Benchmark for Mn2V2O7 (C2/m)

### Density
| source | value | notes |
|---|---|---|
| measured | 3.8 g/cm³ | thortveitite type, X-ray |
| measured | 3.79 g/cm³ | thortveitite type, pycnometry |
| DFT-PBEsol | 4.065 g/cm³ | calculated |
| DFT (LDA) | 4.24 g/cm³ | calculated |

### Volume
| source | value | notes |
|---|---|---|
| measured | 12.85 Å³/atom | diffraction |
| CHGNet 0.3.0 (machine-learned potential) | 13.33 Å³/atom | calculated |
| PET-OMat-S (machine-learned potential) | 13.33 Å³/atom | calculated |
| MACE-MPA-0 (machine-learned potential) | 13.51 Å³/atom | calculated |
| DFT (LDA) | 11.53 Å³/atom | calculated |
| DFT-PBEsol | 12.02 Å³/atom | calculated |
| DFT-r2SCAN | 12.39 Å³/atom | calculated |
| AM05 | 12.15 Å³/atom | calculated |

### Band gap
| source | value | notes |
|---|---|---|
| measured | 1.75 eV | beta, monoclinic thortveitite-like, powder, UV-vis diffuse reflectance |
| AM05 | 0.15 eV | calculated |
| DFT-r2SCAN | 0.62 eV | calculated |
| DFT-PBE | 0.00 eV | calculated |
| DFT (LDA) | 0.00 eV | calculated |